First-principles data

monoclinic VO2 [#14] was studied in HSE06+D3(BJ)-ATM, where its magnetic moment equals 0.3 Bohr magnetons per atom. Within AM05, HfMn3Fe3SiGe5 [P2] is found to have a magnetic moment of 0.7 Bohr magnetons per atom. orthorhombic Co4Mn3Ge6 [#35] was studied in GGA-PBE, where its magnetic moment equals 0.0 Bohr magnetons per atom. Within GGA-PBE, cubic Zn6MnO8 [#225] is found to have a magnetic moment of 0.2 Bohr magnetons per atom. Within GGA-PBEsol, cubic BaRuO3 (lattice fixed to that of SrRuO3) is found to have a magnetic moment of 0.2 Bohr magnetons per atom. In experiments on unstrained BaRuO3 (3C cubic perovskite, Pm-3m), the saturation moment per atom is 0.16 μB. α-Sr2VO4 [#139] (biaxially strained by +1.5% in the (110) plane, cell otherwise fixed) was studied in vdW-DF-cx, where its magnetic moment equals 0.1 Bohr magnetons per atom. tetragonal Pb2CuTeO6 [#87] ((001) plane strained biaxially by +2%) was studied in HSE, where its magnetic moment equals 0.1 Bohr magnetons per atom. Within DFT-LDA, cubic NiCu [#221] is found to have a magnetic moment of 0.0 Bohr magnetons per atom. VRh2Sn [I4/mmm] (+1% biaxial strain in the (001) plane) was studied in SCAN, where its magnetic moment equals 0.5 Bohr magnetons per atom. BaSrMn2O6 [P-6m2] (spins ferromagnetic) was studied in HSE, where its magnetic moment equals 0.6 Bohr magnetons per atom. tetragonal Ba2FeNbO6 [#123] ((110) plane strained biaxially by +1.6%) was studied in HSE, where its magnetic moment equals 0.5 Bohr magnetons per atom. Within GGA-PBEsol, cubic YNi3 [#221] is found to have a magnetic moment of 0.1 Bohr magnetons per atom. Experiment gives YNi3 (R-3m) a saturation moment per atom of 0.03 μB (magnetic measurement).